At the r2SCAN+rVV10 level, a SbS(010) slab (P2₁/c) shows a surface energy γ of 0.17 J m-2.
According to DFT-r2SCAN, Sr₂PtZn₃ (Cm) has an atomic volume of 23.7 Å³ per atom.
At the r2SCANh level, Al₇SbTe₁₆O₄₄ (P1) shows a calculated electronic band gap Eg with SOC included of 1.43 eV, a mass per unit volume of 5.17 g cm⁻³ and an energy above the convex hull of competing phases of 42 meV atom⁻¹.
At the DFT-r2SCAN level, Fe₂IrB₂ (P4/mbm) shows a mass per unit volume of 11.00 g cm⁻³, an energy above the convex hull of competing phases of 88 meV atom⁻¹, a cohesive energy Ec of 5.92 eV per atom and an electronic density of states at the Fermi level N(EF) of 0.53 per eV per atom.
According to DFT-r2SCAN, Ba₈Sr₂₃RuO₃₂ (Pmmm) has a magnetization M of 0.00 μ_B/atom.
At the DFT-r2SCAN level, Sr₅Al₆ (P6̄m2) shows an atomic volume of 28.9 Å³ per atom.
At the DFT-r2SCAN level, Tb₂Pt₁₂Si₇ (P3̄) (remark: 4f moments left out) shows a magnetization M of 0.00 μ_B/atom.
At the DFT-r2SCAN level, the (0001) surface of Sc3Mo2Si3 (P63/mcm) shows a surface energy γ of 1.92 J m-2.
Experiment gives NiTe (P63/mmc) a bulk modulus of 103 GPa. At the r2SCAN+rVV10 level, NiTe (R-3m) shows a compression modulus of 62 GPa.
According to DFT-r2SCAN, BaPtSi₃ (I4mm) (remark: −0.24 eV on another face) has an E_ads(H) from r2SCAN of -0.55 eV.
At the RPBE level, the (001) surface of Hf7Zn6 (I4/mmm) shows a DFT-RPBE adsorption energy E_ads of H of -0.63 eV.
According to the study of a defect in DD-RSH-CAM (with r2SCAN+rVV10's lattice and size correction), interstitial Ni in Cd2ZnSe3 (Imm2) has a DD-RSH-CAM depth of the defect's deepest level from the nearer band edge of 0.81 eV.
According to DFT-r2SCAN, Mg₁₅Ga (P6̄m2) has a shear modulus of elasticity of 23 GPa and a Young's modulus of 57 GPa.
At the the study of a defect in HSE06 (with r2SCAN's lattice and size correction) level, Cu substituting for Zn (CuZn) in Sr₂ZnS₃ (Pnma) shows a donor level below the CBM (HSE06) of 3.31 eV, a defect acceptor ionization energy EA − EV calculated with HSE06 of 0.95 eV and a HSE06 energy separation between the deepest defect level and the nearest band edge of 0.95 eV.
At the r2SCAN+rVV10 level, AuSbS (Pnma) shows a compression modulus of 59 GPa.
According to DFT-r2SCAN, ErPtGa (Pnma) has a mass per unit volume of 12.64 g cm⁻³, an energy above the convex hull of competing phases of -70 meV atom⁻¹ and an electronic density of states at the Fermi level N(EF) of 0.46 per eV per atom.
According to RPBE, a TbCoGe(101) slab (Pnma) has a DFT-RPBE adsorption energy E_ads of H of -0.84 eV.
According to r2SCANh, Bi₃GaSi₆O₁₈ (P3) has an atomic volume of 13.7 Å³ per atom.
According to DFT-r2SCAN, Sr₈Mg₄₀Ge₁₆B (Fmmm) (nonmagnetic calculation) has an atomic volume of 23.3 Å³ per atom.
According to DFT-r2SCAN, CaPd₂Sb (Pnma) has a heat of formation of -0.83 eV per atom.
At the DFT-r2SCAN level, a Bi₄P₃Te(001) slab (Pm) shows a surface energy γ of 0.21 J m-2.
At the r2SCAN+U level, BaMo(AsO₄)₂ (C2/m) shows a mass per unit volume of 4.67 g cm⁻³ and an energy above the convex hull of competing phases of 0 meV atom⁻¹.
According to an estimate of Ce³⁺'s light (PBEsol ΔSCF and a learned potential's force constants, scaled to measurement), La₉Al₅Se₂₁ (R3) has an estimated photon energy of 5d → 4f emission from trivalent cerium of 2.75 eV.
At the r2SCAN+rVV10 level, Ca₈Bi₅Te (I4̄) shows a magnetization M of 0.00 μ_B/atom.
According to DFT-r2SCAN, Bi₆FeNb₃O₁₈ (P1) has a magnetization M of 0.00 μ_B/atom.
At the DFT-r2SCAN level, Tc3Ni9Ga3Al (P4/mmm) shows a heat of formation of -0.14 eV per atom.
At the DFT-r2SCAN level, NaHgAsO4 (Cmcm) shows a first-step weight loss due to O₂ release of 2.2 %.
According to DFT-HSE06, AgMg₂GaS₄ (I4̄2m) has a calculated smallest valence-to-conduction band separation at the same k-point of 3.33 eV.
At the DFT-r2SCAN level, Sc₂SnSb (Cmcm) shows a compression modulus of 71 GPa.
At the LDA against the same mixture relaxed again level, ordered Zr₀.₇₅Ti₀.₂₅N (R3̄m) (compare: mixture) shows a LDA decomposition energy (compound minus competing-phase mixture) of 39 meV atom⁻¹.
According to DFT-r2SCAN, GaNb3O9 (Pmc21) has a calculated Eg of 3.06 eV.
At the DFT-r2SCAN level, ScRuSn (I4/mmm) shows a heat of formation of -0.66 eV per atom.